Calculated properties

Formula & Symmetry & Case & measured & Theory & Remark & Cell volume per atom [Å³/atom] \\
\hline
BaLaSi$_4$ & P6/mmm & - & - & PET-OMAD-S (machine-learned potential) & - & 22.6 \\
face-centered cubic Ag & - & - & volume 17.06 Å³/atom (diffraction) & revPBE & - & 18.4 \\
VWGe$_2$Si$_2$ & Cmmm & - & - & PET-OMat-S (machine-learned potential) & - & 14.2 \\
PtPdTe$_2$Se$_2$ & P2/m & superlattice period 1 + 1 & - & AM05 & - & 22.7 \\
BaSrTiRuO6 & P4/mmm & 2 + 2 superlattice & - & SevenNet-0 (machine-learned potential) & - & 12.8 \\
CaLa & P4/mmm & superlattice period 3 + 3 & - & PET-MAD-S 1.6 (machine-learned potential) & doubtful: it relaxed to a cell whose proportions differ from the given one's by over 8% & 39.4 \\
InAlNAs & Pmm2 & - & - & BLYP & - & 20.2 \\
trigonal Ni2Pd2SeSTe2 & P3m1 & superlattice, 2/2 stacking & - & PBE & - & 18.3 \\
In$_2$AlGaSb$_2$As$_2$ & Pc & superlattice period 2 + 2 & - & PET-OMAD-S (machine-learned potential) & - & 28.5 \\
In2AlGaP2As2 & P1 & 2 + 2 superlattice & - & LDA & - & 23.8 \\
In$_3$AlPNSb$_2$ & Pmm2 & superlattice period 2 + 2 & - & PBEsol & - & 25.0 \\
Mo$_2$PtAg & Pmm2 & - & - & EAM (force field) & - & 16.7 \\
MoWSe$_3$Te & P3m1 & superlattice period 2 + 2 & - & PET-OMat-S+D3(BJ) (machine-learned potential) & - & 20.9 \\
In$_2$PSb & P$\bar{4}$m2 & - & - & PBEsol & - & 29.8 \\
BaSrCl$_4$ & Pmmn & superlattice period 2 + 2 & - & PBE & - & 31.2 \\
AlPS2Se2 & P-4 & - & - & PBE+D3(BJ) & - & 24.8 \\